CaPdSn₂ (#63) / r²SCAN / modulus of rigidity (G): 27 GPa / Young's modulus E: 70.4 GPa
ScIn(BO₃)₂ (#148) / G₀W₀@r²SCAN (with r²SCAN's spin-orbit coupling added) / calculated smallest direct gap from G0W0 with spin-orbit coupling: 7.11 eV / calculated ΔEg (direct minus fundamental, SOC-corrected G0W0): 0.31 eV
Sr3Ti2O6 (I4/mmm) / r²SCAN / magnetization M: 0.0 μB per atom
Y₂Ir₂Si (#71), (001) surface plane / r²SCAN / E_surf: 1.2 J m⁻²
FeB (#63), u: 6.6, double counting: fixed, bands: r2scan, kelvin: 600 / r²SCAN+DMFT at 600 K with U = 6.6 eV and a fixed double counting, paramagnetic / charge gap of the paramagnetic DMFT solution: 0.0 eV / largest long-lived local moment of the paramagnet along a single axis from dynamical mean-field theory: 0.86 μB / largest unscreened (instantaneous) local moment along one axis within DMFT: 1.87 μB; vs expt.: FeB (Pnma): band gap 0 eV (a metal, no gap)
CaSi2O5 (P-1) / HSE06 / calculated direct band gap: 7.18 eV
Sr(N₃)₂ (#70) / r²SCAN / B0: 42 GPa; vs expt.: bulk modulus 26 GPa
CaAg₂O₄ (#88) / r²SCAN / modulus of rigidity (G): 49 GPa / Young's modulus E: 129 GPa
Mg₂HgZn₂Se₅ (#119) / r²SCAN+rVV10 / mass per unit volume: 5.13 g/cc / energy relative to the most stable decomposition products: 29 meV per atom / cohesive energy (E_coh): 3.07 eV per atom
BaSrNBr (#166) / r²SCAN+rVV10 / formation energy from the elements: -1.5 eV per atom
triclinic Na₄P₄O₁₂·4H₂O / the RPA on the volume (on PBEsol's orbitals) / equilibrium volume V0 within the random phase approximation (RPA): 11.56 Å³ per atom; vs expt.: volume 11.60 Å³/atom (diffraction)
HfMoSb4 (Cm) / r²SCAN+rVV10 / modulus of rigidity (G): 70 GPa / Young's modulus E: 170 GPa
Mn₆Co₅Ge (#47) / r²SCAN / mass per unit volume: 8.06 g/cc / energy relative to the most stable decomposition products: 46 meV per atom / cohesive energy (E_coh): 4.10 eV per atom / DOS at EF: 0.33 per eV per atom
α-Li₂O / r²SCAN / modulus of rigidity (G): 76 GPa / Young's modulus E: 177 GPa; vs expt.: Young's modulus 140 GPa (ceramic)
NaSrBr3 (R-3) / diffusion Monte Carlo on cohesion (with LDA's fixed nodes, against r²SCAN+rVV10) / ΔE_coh (DMC − DFT): -0.04 eV per atom
ilmenite NaBiO₃ (#148) / HSE06 / calculated electronic band gap: 2.6 eV; vs expt.: band gap 2.6 eV
Nb2Cr2C3 (C2/m) / PBEsol+DMFT at 600 K with a fixed double counting, paramagnetic / charge gap of the paramagnetic DMFT solution: 0.0 eV / m*/m_band (DMFT): 1.31 / DMFT Sommerfeld coefficient per mole of formula units: 12.7 mJ/(mol K²) / instantaneous on-site magnetic moment m_inst (DMFT): 1.94 μB / DMFT persistent local moment: 0.34 μB
Cr4AlGeC2 (P-6m2), (10-10) surface / r²SCAN / E_surf: 1.6 J m⁻²
Sr₂MgH₆ (#164), (011̄2) surface plane / r²SCAN / E_surf: 0.6 J m⁻²
full-Heusler Cu₂MnSn, (110) surface plane / r²SCAN / work function φ: 4.5 eV
Ba₃MgSb₂O₉ (#194) / r²SCAN / calculated electronic band gap: 3.8 eV
ZrSe5 (Cmcm), no spin / r²SCAN / mass per unit volume: 4.86 g/cc / cohesive energy (E_coh): 3.85 eV per atom / DOS at EF: 0.005 per eV per atom
Sr2Zn3As2O2 (I4/mmm) / r²SCAN / formation energy from the elements: -1.5 eV per atom
Li₃FeIn₂O₆ (#12) / HSE06 / calculated electronic band gap: 3.7 eV
NdCo₉Ga₄ (#140) / r²SCAN+DMFT at 600 K with a fixed double counting, paramagnetic (remark: 4f levels left out; 4f moments left out) / charge gap of the paramagnetic DMFT solution: 0.0 eV / largest unscreened (instantaneous) local moment along one axis within DMFT: 1.52 μB / largest long-lived local moment of the paramagnet along a single axis from dynamical mean-field theory: 0.52 μB
FeBeB (Cmcm), (131) surface / r²SCAN / E_surf: 2.5 J m⁻²
ZnCrO(PO4) (C2/c) / derived from the RPA on the spins' coupling (on r²SCAN+U's orbitals) / RPA energy of the ferromagnetic state relative to the most stable antiparallel order: 19 meV per magnetic atom
Cu₂NiO₃ (#59) / r²SCAN+U / calculated electronic band gap: 1.8 eV
CaFe₆Ga₆ (#71), (010) surface plane / r²SCAN / E_surf: 1.4 J m⁻²
K₂LiRuH₆ (#164), (0001) surface plane / r²SCAN (remark: perhaps lowered by a distortion) / E_surf: 0.3 J m⁻²
Sc₂SbO (#59) / r²SCAN / mass per unit volume: 5.24 g/cc / energy relative to the most stable decomposition products: 45 meV per atom / cohesive energy (E_coh): 5.53 eV per atom / DOS at EF: 0.40 per eV per atom
CrMnSb₂ (#164) / r²SCAN / formation energy from the elements: -0.2 eV per atom